ScZrRuIr (space group F-43m, #216) by DFT (PBEsol) -> frequency of the lowest Γ-point optical mode (negative values denote imaginary frequencies) 163.4 cm^-1
CrNi2Ag (space group P4/mmm, #123) by hybrid DFT (HSE06) -> V/N 12.3 A^3/atom
In2GaP2Sb (space group I-4m2, #119), external pressure of 1 GPa by DFT (r2SCAN) -> frequency of the lowest Γ-point optical mode (negative values denote imaginary frequencies) 43.14 cm^-1, average lattice thermal conductivity at 300 K 12.10 W m-1 K-1, lattice thermal conductivity κ⊥ (normal to c) at 300 K 14.22 W m-1 K-1, average lattice thermal conductivity of the isotopically pure crystal at 300 K 12.21 W m-1 K-1
MnRuNiAl (space group F-43m, #216), ε_[001] = +0.75%, uniaxial by SCAN+rVV10 -> net spin moment 1.01 μB per atom
MnHfO3 (space group R-3, #148), in the MnPtO3 lattice by DFT (r2SCAN) (remark: without LO-TO splitting) -> maximum zone-center phonon frequency (no LO-TO splitting) 695 cm^-1
BaPbTi2O6 (space group P4mm) by OFR2 -> V/N 12.5 A^3/atom
ZrNb2MoS8 (space group P3m1, #156) by r2SCAN+D3(BJ) -> V/N 19.9 A^3/atom
NiGe (space group P4/nmm, #129), ε_biax = -4.5% in the (110) plane, all other strains zero by hybrid DFT (HSE06) (remark: without LO-TO splitting) -> maximum zone-center phonon frequency (no LO-TO splitting) 360 cm^-1
Rb2TaSCl5 (space group I4mm, #107) by DFT (PBEsol) -> V/N 27.8 A^3/atom
Al2PtPd (space group P4/mmm) by TM -> formation energy -0.87 eV/atom
Y2Si2CN6 (space group Immm, #71) by DFT (r2SCAN) (remark: doubtful) -> electron effective mass m* 0.99 m0
HfTiSe2Te2 (space group P-3m1, #164) by DFT (LDA) -> formation energy -0.95 eV/atom
In2Ga3AsBi4 (space group R3m, #160), in the In2Al3AsBi4 lattice by hybrid DFT (HSE06) -> calculated energy band gap 0.00 eV
fluorite-type PtAl2 (space group Fm-3m, #225), ε_[001] = -1.2%, uniaxial by DFT (LDA) -> density of states N(E) averaged over approximately EF ± 0.2 eV 0.390 states/eV per atom, Fermi velocity averaged over the Fermi surface 9.957 10⁵ m/s, strain energy 0.765 meV/atom, σ (uniaxial, tension positive) -1.213 GPa
TiIrCo2 (space group P4/mmm, #123) by DFT (PBEsol) -> formation energy -0.46 eV/atom
TiAgCu (space group I4mm, #107) by hybrid DFT (HSE06) -> frequency of the lowest Γ-point optical mode (negative values denote imaginary frequencies) 167.2 cm^-1
LaAuPdGe2 (space group I-4m2, #119) by DFT (r2SCAN) -> product of resistivity and electron mean free path along the c direction 9.793 10⁻¹⁶ Ω m²
Pt2CuAg5 (space group I4/mmm, #139) by hybrid DFT (HSE06) -> formation energy -0.01 eV/atom
TlGaF6 (space group R-3, #148) by hybrid DFT (HSE06) -> calculated energy band gap 5.00 eV
Zr2Pt2AlSb (space group I-42d, #122), in the Zr2Ni2AlSb lattice by DFT (r2SCAN) -> frequency of the lowest Γ-point optical mode (negative values denote imaginary frequencies) 113.8 cm^-1
arsenopyrite-type IrN2, (010) plane strained biaxially by -2.4% by DFT (PBEsol) -> frequency of the lowest Γ-point optical mode (negative values denote imaginary frequencies) 183.2 cm^-1
GaAl2N3 (space group Immm, #71), (010) plane strained biaxially by +1.5% by GW (G0W0@r2SCAN) -> calculated lowest direct bandgap 4.195 eV; vs experiment: GaAl2N3 (alloy, P63mc): band gap = 4.87 eV (film, optical transmittance and reflectance)
TaWMo2P4 (space group Fmm2, #42) by MS0 -> V/N 14.6 A^3/atom
Co2FeAl (space group Fm-3m) by HISS -> density of states N(E) averaged over approximately EF ± 0.2 eV 0.461 states/eV per atom, spin polarisation near the Fermi level -49.36 %, maximum local spin moment 3.318 μ_B; vs experiment: CoFe0.5Al0.5 (Pm-3m): ordered moment = 2.68 μB (film, 10 nm, for Fe, 300 K, XMCD sum rules)
LiAl2TaO6 (space group Pnnm, #58) by DFT (r2SCAN) -> reciprocal of the direction-averaged inverse hole effective mass 1.671 m0
NaCd2GaSe4 (space group I-42m, #121) by rev-vdW-DF2 -> reciprocal of the direction-averaged inverse hole effective mass 0.283 m0
CaPdAs (space group P-6m2, #187) by DFT (r2SCAN) -> product of resistivity and electron mean free path in the ab plane 11.58 10⁻¹⁶ Ω m², product of resistivity and electron mean free path along the c direction 22.11 10⁻¹⁶ Ω m²
Ga2AlTe3 (space group C2/m, #12), ε_[010] = -1.2%, uniaxial by r2SCAN+D3(BJ) (remark: without LO-TO splitting) -> maximum zone-center phonon frequency (no LO-TO splitting) 383 cm^-1
D03 Fe3Ga, external pressure of 4 GPa by hybrid DFT (HSE06) -> V/N 12.5 A^3/atom; vs experiment: Fe3Ga (Pm-3m) at ambient pressure: volume = 12.45 Å³/atom (diffraction)
AgAlSe2 (space group P3m1), -1.5% uniaxial strain along [1-100] by evGW0@r2SCAN -> calculated energy band gap 2.02 eV; vs experiment: unstrained AgAlSe2 (chalcopyrite, I-42d): band gap = 2.55 eV
SrCaMgS3 (space group C2/c, #15) by DFT (r2SCAN) -> reciprocal of the direction-averaged inverse hole effective mass 0.566 m0
YPdAg4 (space group R3m, #160) by DFT (PBEsol) -> density of states N(E) averaged over approximately EF ± 0.2 eV 0.532 states/eV per atom, arithmetic mean of the Voigt and Reuss shear moduli 41.34 GPa, Hill-averaged Young's modulus 110.7 GPa, elastic modulus C11 174.2 GPa, elastic modulus C12 92.91 GPa, elastic modulus C13 79.07 GPa